Simulation summary

Pb4ZnS3Se2 (space group R3m, #160) by r2SCAN → mean electron effective mass 0.28 m_e
K3F2Br (space group Immm, #71), uniaxial [100] strain of +3% by PBEsol → energy relative to the unstrained cell 1.430 meV/atom, uniaxial stress, positive in tension 0.606 GPa
InGaAl2P4 (space group P-42m), +0.8% uniaxial strain along [001] by PET-OMAD-S (machine-learned potential) → lowest optical phonon at the zone centre (negative if imaginary) 67.83 cm⁻¹
SeICl (space group P1, #1) by HSE06+D3(BJ) → computed band gap 1.75 eV
MgVGe (space group P4/nmm, #129) by r2SCAN → phonon-limited resistivity at 300 K 59.4 μΩ cm
HfW2O8 (space group P-3m1, #164), under biaxial strain of +1.6% in the (0001) plane by HSE06+D3 → lowest optical phonon at the zone centre (negative if imaginary) 60.66 cm⁻¹
Ga3NAs2 (space group I-4m2, #119) by PBEsol → lowest optical phonon at the zone centre (negative if imaginary) 63.95 cm⁻¹
BaRh2GaAs (space group I4mm, #107) by r2SCAN → volume 21.4 Å³/atom
WPd2 (space group Immm, #71) by HSE06 → transverse speed of sound in a polycrystal 2.831 km/s, elastic Debye temperature 384.7 K
Zr2N2S (space group P-3m1), -2.4% uniaxial strain along [0001], other dimensions held by M06-2X → computed band gap 4.03 eV; vs experimental value: Zr2N2S (P63/mmc): optical gap = 2.9 eV (film, nanostructure, 99 nm, ellipsometry)
TaNbNi2 (space group P4/mmm, #123) by HSE06 (remark: doubtful) → mean Fermi velocity 5.281 10⁵ m/s
Al2TaAsO8 (space group Cmmm) by HSE06 → mean electron effective mass 0.65 m_e
MgCd3Pd6Si2 (space group R3m, #160) by r2SCAN → density of states within about 0.4 eV of the Fermi level 0.264 states/eV per atom, highest zone-centre vibration of the computed cell 413.8 cm⁻¹
V2Se (space group P4/nmm, #129) by HSE03+SOC → density of states within about 0.2 eV of the Fermi level 0.634 states/eV per atom
LaSb2B2N (space group I4/mmm, #139) by r2SCAN-L → volume 18.7 Å³/atom
MgInAlO4 (space group R3m, #160) by PET-MAD-S 1.6+D3(BJ) (machine-learned potential) → lowest optical phonon at the zone centre (negative if imaginary) 124.0 cm⁻¹, mean lattice thermal conductivity at 300 K 25.15 W/(m K), lattice thermal conductivity across the c axis at 300 K 30.95 W/(m K), lattice thermal conductivity along the c axis at 300 K 13.56 W/(m K), mean lattice thermal conductivity at 300 K with a single isotope of each element 25.36 W/(m K)
Li5NI2 (space group Immm, #71) by HSE06 → computed smallest direct gap 3.540 eV
TiOs2Sn (space group Fm-3m, #225) by WC → density of states within about 0.2 eV of the Fermi level 0.058 states/eV per atom
Cs2NaLiZn2O4 (space group Cm, #8) by MACE-MPA-0 (machine-learned potential) → volume 17.3 Å³/atom
LaTi2Zn (space group P4/mmm, #123) by optB88-vdW (remark: doubtful: it includes the strain energy of another functional's geometry) → formation energy 0.14 eV/atom
Sc4SbS4 (space group I4/m, #87) by TM → formation energy -1.75 eV/atom
Zr3S4Te2 (space group P-3m1, #164) by r2SCAN-L → computed band gap 0.00 eV
AuGeSb (space group P213) by r2SCAN (remark: without LO-TO splitting) → highest zone-center phonon frequency 200 cm-1
MgNi2In (space group P6_3/mmc, #194) by MS-PBEl → energy relative to the Fm-3m structure 33.82 meV/atom